MgBeI4 in I-42m
functional: r2SCAN+rVV10
net magnetization: 0.00 Bohr magnetons per atom

PbCa2F6 in #189
functional: DFT-HSE06
calculated direct band gap: 6.88 eV
D_calc: 5.38 g cm⁻³
energy above the lowest-energy combination of other phases: 102 meV per atom

Sr2MnO4H in #4
functional: r2SCAN+U
remark: the magnetic order is undecided
largest local moment: 3.29 Bohr magnetons
saturation magnetization: 0.47 T
magnitude of the spin polarization at the Fermi level: 100 %
energy gain of the FM state over the most stable alternative spin configuration: 0.0 meV per magnetic atom

scheelite-type CaMoO4 in I41/a
functional: r2SCANh
calculated energy band gap: 4.73 eV
experiment: band gap 3.87 eV (powder, optical band gap)

Cs2SbF5 in Cmcm
functional: DFT-HSE06
calculated energy band gap: 6.26 eV

CuAl2PN4 in I-42m
functional: HSEsol
net magnetization: 0.00 Bohr magnetons per atom

BeNi2Li in #225
functional: DFT-r2SCAN
calculated energy band gap: 0.00 eV

Be3S2O8Cl2 in #122
functional: DFT-HSE06
calculated energy band gap: 7.46 eV

CdNa2S2 in #14
functional: DFT-HSE06
calculated direct band gap: 2.67 eV

elpasolite Cs2KScCl6 in Fm-3m
functional: r2SCAN0
calculated direct band gap: 6.78 eV
D_calc: 2.88 g cm⁻³
energy above the lowest-energy combination of other phases: -19 meV per atom

CoK2H7 in #44
functional: DFT-r2SCAN
D_calc: 1.83 g cm⁻³
energy above the lowest-energy combination of other phases: -8 meV per atom
energy of cohesion: 2.50 eV per atom

K2LiNi3O8 in Pm
functional: r2SCAN+U
formation energy: -1.14 eV per atom